Calculated properties

1. cubic strontium dichloride: PBE0 elastic tensor component C33 70.9 GPa, elastic tensor component C44 9.4 GPa, elastic tensor component C66 9.4 GPa; vs measured: C44 = 9.72 GPa (195 K, ultrasonic pulse echo)
2. Nb4AlC3 (P63/mmc): BLYP elastic tensor component C33 312 GPa, elastic tensor component C44 139 GPa, elastic tensor component C66 137 GPa